DFT results

crystal  space group  case  method  remark  result  observed
Ni3AgCu2Sn2  Pmm2  -  PET-OMat-S (machine-learned potential)  without LO-TO splitting  highest Γ-point phonon frequency 227 cm-1  -
VTaSi2  Pmmm  -  LDA  -  mean atomic volume 14 A^3/atom  -
θ-Al2O3  C2/m  -  r2SCAN  -  mean atomic volume 9 A^3/atom  volume 9.37 Å³/atom (diffraction)
LiIn  Fd-3m  -  WC  -  density of electronic states g(E) within roughly 0.2 eV on either side of the Fermi level 0.201 states/eV per atom; Fermi-surface average of v_F 6.451 10⁵ m/s  -
cubic RbCdF3  -  -  HSEsol  -  calculated bandgap 5.0 eV  -
Ag2CuAl2  Immm  +1% biaxial strain in the (001) plane, other dimensions held  EAM (force field)  doubtful: it relaxed to a cell whose proportions differ from the given one's by over 8%  total energy per atom referenced to zero strain 2.597 meV/atom; average in-plane stress (tensile positive) 2.557 GPa  -
VNbTi2Si4  Pmmm  at 2.5 GPa  r2SCAN  -  length of lattice vector a 3.500 Å; lattice constant b 4.324 Å; c 7.491 Å; crystal density 5.156 g/cm^3; ⟨d_NN⟩ 2.553 Å; average V-site bond length (12 nearest neighbors) 2.732 Å  -
K2CdSiSe4  I-4  +0.5% uniaxial strain along [110]  PBE  -  lowest optical phonon frequency at Γ (imaginary shown as negative) 35.78 cm-1  -
wurtzite InP  -  +1.6% uniaxial strain along [1-100]  HSE06@PBE  -  calculated bandgap 1.3 eV  InP (P63mc): band gap 1.42 eV (nanostructure, 300 K, photoluminescence)
GeS  -  isolated sheet, -1% biaxial strain in its plane  PBE  -  electron affinity 3.4 eV  -
MnPtNi2  Pmmm  -  MACE-MPA-0 (machine-learned potential)  -  bulk modulus B 181 GPa  -
Sn3Ge2C  P3m1  -2.4% biaxial strain in the (0001) plane  rev-vdW-DF2  -  density of electronic states g(E) within roughly 0.2 eV on either side of the Fermi level 0.293 states/eV per atom; total energy per atom referenced to zero strain 12.40 meV/atom; average in-plane stress (tensile positive) -3.481 GPa  -
Cd2SnS3  P-3m1  -  PBEsol  -  length of lattice vector a 3.909 Å; c 9.506 Å; crystal density 5.803 g/cm^3; ⟨d_NN⟩ 2.737 Å  -
TbCuIn  P-62m  -  PBEsol  -  length of lattice vector a 7.353 Å; c 3.927 Å; crystal density 9.137 g/cm^3; ⟨d_NN⟩ 2.810 Å; d_min(In–first shell) 2.703 Å; maximum first-shell bond length around indium 3.298 Å  -
Cu2ZnSnS4  I-42m  -0.8% biaxial strain in the (001) plane  CHGNet 0.3.0 (machine-learned potential)  -  mean atomic volume 20 A^3/atom  unstrained Cu2ZnSnS4 (I-4): volume 20.02 Å³/atom (293 K, diffraction)
layered perovskite Sr2RuO4  I4/mmm  -2.25% biaxial strain in the (001) plane  PBEsol  -  lattice strain perpendicular to the (001) planes 1.267 %  -